Calculated properties

1. Th2Y2Ca4Te11 (P-3m1, trigonal): HSE06 theoretical minimum direct energy gap 2.00 eV
2. MgLiH3 (R3c, rhombohedral): r2SCAN D_calc 1.22 g/cm3, energy relative to competing phases 9 meV atom⁻¹, cohesive energy per atom 2.40 eV/atom
3. Sn3CdNi3Nb2 (I-4m2, tetragonal): r2SCAN volume per atom 18 Å3/atom
4. chromium thiophosphate (C2/m, monoclinic): r²SCAN linear response, Monte Carlo T_N (linear response) 54 K; vs observed: Néel temperature = 37.9 K (by magnetometry, on a single crystal)
5. AlPt2KO6 (C2/m, monoclinic): r²SCAN+rVV10 bulk modulus 68 GPa
6. Y2CaSe4 (P2/m, monoclinic): DD-r²SCANH with spin-orbit coupling theoretical electronic band gap 2.3 eV
7. TcVLa2O6 (R-3, rhombohedral): r²SCAN+U volume per atom 13 Å3/atom
8. Nb3ReFe3 (P6/mmm): r2SCAN net magnetic moment μ 0.0 Bohr magnetons per atom